First-principles data

Q: What does EAM (force field) give for intermetallic CoPtNi (No. 44) (biaxially strained by -2% in the (001) plane)?
A: The atomic volume is 11.8 Å³ per atom.

Task: estimate the PBEsol result for InSb (indium antimonide).
Answer: atomic volume 34.6 Å³ per atom
Experiment gives it a volume of 33.85 Å³/atom (diffraction).

Task: estimate the PBE result for Mn2Co2N (Cmmm) (+1.5% uniaxial strain along [100]).
Answer: atomic volume 10.5 Å³ per atom

Task: estimate the PBE result for Zr₂TiPdSi₄ (zirconium titanium palladium silicide) (No. 6) (biaxially strained by -3.6% in the (001) plane).
Answer: atomic volume 16.4 Å³ per atom

Q: What does LDA give for Zn₅HgS₆ (zinc mercury sulfide) (No. 156)?
A: The atomic volume is 19.4 Å³ per atom.

Q: What does r2SCAN+rVV10 give for SrCdO₂ (strontium cadmium oxide) (No. 123)?
A: The atomic volume is 15.6 Å³ per atom.

Task: estimate the PBEsol result for HfWO₅ (hafnium tungsten oxide) (No. 107).
Answer: atomic volume 19.2 Å³ per atom

Task: estimate the r2SCAN+D3(BJ) result for Mo₃ReS₈ (molybdenum rhenium sulfide) (No. 187) (biaxially strained by -3.6% in the (0001) plane).
Answer: atomic volume 16.9 Å³ per atom

Task: estimate the r2SCAN+rVV10 result for MgPb₂S₂Se (No. 164) (biaxially strained by +1% in the (0001) plane).
Answer: atomic volume 24.4 Å³ per atom

Q: What does SevenNet-l3i5 (machine-learned potential) give for Y₂GaAlO₆ (yttrium gallium aluminum oxide) (No. 187)?
A: The atomic volume is 12.5 Å³ per atom.

Q: What does PET-OMat-S (machine-learned potential) give for Te (C2/m)?
A: The atomic volume is 33.6 Å³ per atom.
In experiments on Te (P3221), the volume is 33.77 Å³/atom (diffraction).

Q: What does r2SCAN+D3(BJ) give for HgTe (F-43m)?
A: The atomic volume is 34.9 Å³ per atom.
In the lab, it shows a volume of 33.70 Å³/atom (diffraction).